crystal  space group  case  method  remark  result  experiment
Bi2OSI2  P-4m2  -  DFT-LDA  -  directionally averaged hole effective mass (harmonic mean) 0.871 m₀  -
ordered Hf₀.₅Zr₀.₅NbO₄  P2  -  MACE-MPA-0 (machine-learned potential)  without LO-TO splitting  highest Γ-point phonon frequency 634 cm^-1  -
4H-metallic silver  -  starting from the P63/mmc structure  LDA (VWN)  -  DOS within ~0.2 eV of E_F 0.274 states/eV per atom  -
AgThCuS₃  Cmcm  -  GGA-PBEsol  -  volume per atom 20.2 Å³/atom  -
Co₃Au₃Sn₂  R-3m  -  AM05  -  net spin moment 0.47 μB/atom  -
MgEu₂BSi₂  Fddd  -  PBE+U  -  enthalpy of formation -0.23 eV atom⁻¹  -
VMoCl₄  P2/m  -  rev-vdW-DF2  doubtful  net spin moment 0.28 μB/atom  -
hcp La  P63/mmc  +1.6% biaxial strain in the (0001) plane, other dimensions held  TPSS  -  DOS within ~0.2 eV of E_F 2.028 states/eV per atom  -
IrCoAl2  P4/mmm  -  GGA-PBEsol  -  volume per atom 12.4 Å³/atom  -
hcp rhenium  -  -  optB88-vdW  -  volume per atom 15.0 Å³/atom  volume 14.71 Å³/atom (diffraction)
PtNiGe  I-4m2  biaxially strained by -2.25% in the (001) plane  GGA-PBE  -  lattice constant a 3.782 angstrom; c lattice constant 6.433 angstrom; volumetric mass density 11.78 g/cc; mean nearest-neighbour distance 2.482 angstrom; shortest bond length from Ge to its first coordination sphere 2.482 angstrom; distance from Ge to its farthest first-shell neighbor 2.482 angstrom  -
orthorhombic tridymite (SiO2)  C2221  +1% uniaxial strain along [010]  HSE06@PBE  -  calculated bandgap energy 7.33 eV  unstrained SiO2 (phase not stated): band gap 8.95 eV